PET-OMAD-S (machine-learned potential) predicts that AgLiS in No. 216 has a Hill shear modulus of 17.79 GPa, a Young's modulus (Voigt–Reuss–Hill average) of 48.19 GPa, an elastic constant C11 of 77.23 GPa, an elastic constant C12 of 44.07 GPa, an elastic constant C44 of 18.65 GPa and a ν_VRH of 0.354. TM predicts that CuCoRu2 in No. 166 (remark: doubtful) has a magnetization M of 0.32 Bohr magnetons per atom. SevenNet-0 (machine-learned potential) predicts that trinickel aluminide in No. 225 has an average volume per atom of 11.4 Å³ per atom. GGA-PBEsol predicts that Nb5TaAg2O16 in No. 1 has a conduction-band effective mass of 1.58 m_e. GGA-PBEsol gives Sr2AuAg in P4/mmm a lowest optical phonon frequency at Γ (imaginary shown as negative) of 57.03 cm-1, a basal-plane resistivity due to electron-phonon scattering at 300 K of 14.80 μΩ-cm, a phonon-limited electrical resistivity ρc at 300 K of 13.79 μΩ-cm, an electron-phonon coupling constant λ of 0.365 and a 300 K electron mean free path of 8.390 nm. r²SCAN predicts that ZrSe in No. 129 (keeping the ZrS lattice) has a lowest optical phonon frequency at Γ (imaginary shown as negative) of -51.45 cm-1. GGA-PBEsol gives TiZrHf2N4 in No. 187 an electron-phonon resistivity at 300 K of 18.6 μΩ-cm. HSE gives Ag2AlGaS2Te2 in P1 an E_f of -0.57 eV atom⁻¹. GGA-PBEsol predicts that PdMnO2 in R-3m (remark: doubtful) has an E_f of -1.22 eV atom⁻¹. DD-r2SCANH+SOC predicts that Li2Rb2TeSe in No. 74 (uniaxial [001] strain of +1%) has a calculated band gap Eg of 3.84 eV. HSE12 predicts that AuV8 in No. 139 ((001)-plane biaxial strain: +2%, cell clamped out of plane) has a calculated band gap Eg of 0.00 eV. r2SCAN+D3(BJ) predicts that AuLa2LiO2Te2 in No. 115 (ε_biax = +1.5% in the (001) plane) has a strain energy Es of 3.589 meV per atom and a mean in-plane normal stress in the tension-positive convention of 1.765 GPa. GGA-PBEsol gives Al4GaAsSb4 in No. 160 (ε_biax = -1.5% in the (0001) plane) (remark: without LO-TO splitting) a highest-frequency Γ mode without LO–TO splitting of 355 cm-1. GGA-PBEsol predicts that ordered Ga0.5Al0.5N in No. 160 (ε_biax = +2.4% in the (0001) plane) has an average volume per atom of 11.4 Å³ per atom. MACE-MPA-0 (machine-learned potential) gives ordered YIn1.5Al1.5 in No. 47 an average volume per atom of 22.3 Å³ per atom. MACE-MPA-0 (machine-learned potential) gives AlZnRh2 in No. 123 a lowest optical phonon frequency at Γ (imaginary shown as negative) of 126.8 cm-1. HSE gives PtK2Te2 in No. 71 a calculated min. direct gap of 2.165 eV. vdW-DF-cx predicts that ZnGaLa in No. 12 has a calculated band gap Eg of 0.00 eV. r²SCAN predicts that MgZrF6 in C2/m (remark: doubtful: the cell's symmetry or starting geometry may have kept it from a lower structure) has a static k value of 5.4. As measured, AgNO3 (Pbca) has a volume of 12.97 Å³/atom (diffraction). HSE gives silver nitrate in No. 167 an average volume per atom of 13.9 Å³ per atom. HSE06+D3(BJ) predicts that HgP2 in No. 194 (at 8 GPa) (remark: doubtful: it relaxed to a cell whose proportions differ from the given one's by over 8%) has a near-Fermi-level density of states (DOS, window half-width ≈ 0.2 eV) of 0.227 states/eV per atom. PET-OMAD-S+D3(BJ) (machine-learned potential) predicts that InRbO2 in No. 160 has an elastic constant C44 of 27.46 GPa, a ν_VRH of 0.298, a polycrystalline longitudinal sound velocity of 4.932 km s⁻¹, a polycrystalline shear wave velocity of 2.646 km s⁻¹ and an elastic Debye temperature θD of 356.4 K. Stillinger-Weber (force field) gives Zn5S3SeTe in R3m an elastic constant C44 of 27.19 GPa, a ν_VRH of 0.343, a polycrystalline longitudinal sound velocity of 5.604 km s⁻¹, a polycrystalline shear wave velocity of 2.740 km s⁻¹ and an elastic Debye temperature θD of 325.4 K. LDA gives Zn4In3MgCa2 in No. 21 a calculated band gap Eg of 0.00 eV. rVV10 gives WNbS4 in No. 10 an average volume per atom of 19.4 Å³ per atom. LDA predicts that Ni3CoMn in No. 8 has a magnetization M of 0.92 Bohr magnetons per atom. HSE predicts that AlIr2TaSr in No. 119 (keeping the SrHfIr2Al lattice) has a near-Fermi-level density of states (DOS, window half-width ≈ 0.2 eV) of 0.520 states/eV per atom. LAK gives GaRh2BaAs in No. 107 a near-Fermi-level density of states (DOS, window half-width ≈ 0.2 eV) of 0.256 states/eV per atom. HSEsol gives BaSrPdZn in R3m (remark: doubtful) a Fermi-surface average of vF of 3.918 10⁵ m/s. GGA-PBEsol predicts that AlLu2ScO6 in No. 12 has an average volume per atom of 11.0 Å³ per atom. r²SCAN gives FeHf5S6 in No. 162 (remark: not the ground state) a crystallographic density Dx of 9.430 g/cm3, a mean NN distance of 2.577 Å, a unit-cell parameter a of 5.806 Å, a cell parameter along the c axis of 6.880 Å, an average distance between Hf and its 6 nearest neighbours of 2.594 Å and an average distance between Fe and its 6 nearest neighbours of 2.564 Å. MACE-MPA-0 (machine-learned potential) gives MnFe2Sn3 in Cmmm an average volume per atom of 18.3 Å³ per atom.